{"formula": "wurtzite ZnS", "sg": "P63mc", "xc": "GGA-PBE", "calculated direct band gap [eV]": 2.068, "observed": "band gap = 3.89 eV (2H)"}
{"formula": "inverse perovskite La3InN", "xc": "GGA-PBEsol", "Poisson's ratio from the Hill-averaged bulk and shear moduli": 0.238, "longitudinal sound velocity vl (polycrystalline) [km s⁻¹]": 4.363, "aggregate shear-wave velocity VS [km s⁻¹]": 2.557, "Debye temperature derived from elastic moduli [K]": 285.0}
{"formula": "Al1 Ge1 H1 Sr1", "sg": "P3m1", "xc": "HSE06@PBE", "calculated direct band gap [eV]": 1.773}
{"formula": "TiCrC2", "sg": "R-3m", "xc": "PET-OMat-S (machine-learned potential)", "heat of formation [eV atom⁻¹]": -0.37}
{"formula": "sodium titanium disulfide", "sg": "R-3m", "xc": "GGA-PBE", "volume [Å3/atom]": 18.2, "observed": "volume = 17.87 Å³/atom (diffraction)"}
{"formula": "Al2 N1 P1", "sg": "R3m", "xc": "PET-OMAD-S (machine-learned potential)", "VRH shear modulus G [GPa]": 47.97, "E_Hill [GPa]": 126.3, "C11 [GPa]": 170.2, "C12 [GPa]": 79.71, "C13 [GPa]": 70.56, "C33 [GPa]": 269.8}
{"formula": "Mo3 Nb1", "sg": "P4/mmm", "xc": "GGA-PBE", "calculated electronic band gap [eV]": 0.00}
{"formula": "Br2 Cl4 Cs2 Sn1", "sg": "I4/mmm", "xc": "GGA-PBEsol", "electron effective mass [m_0]": 0.47}
{"formula": "tetragonal lithium indium oxide", "case": "+2% (001) biaxial strain, out-of-plane dimension fixed", "xc": "GGA-PBE", "remark": "doubtful", "hole effective mass mh* harmonically averaged over directions [m_0]": 1.473}
{"formula": "Mg4 Sc1", "sg": "I4/m", "xc": "PET-OMAD-S (machine-learned potential)", "volume [Å3/atom]": 22.6}
{"formula": "ordered MgS0.5Se0.5", "sg": "P3m1", "xc": "PET-OMat-S (machine-learned potential)", "heat of formation [eV atom⁻¹]": -1.33}
{"formula": "K1 S2 Y1", "sg": "R-3m", "xc": "GGA-PBEsol", "C33 [GPa]": 77.13, "C44 [GPa]": 28.72, "Poisson's ratio from the Hill-averaged bulk and shear moduli": 0.236, "longitudinal sound velocity vl (polycrystalline) [km s⁻¹]": 5.229, "aggregate shear-wave velocity VS [km s⁻¹]": 3.072, "Debye temperature derived from elastic moduli [K]": 346.5}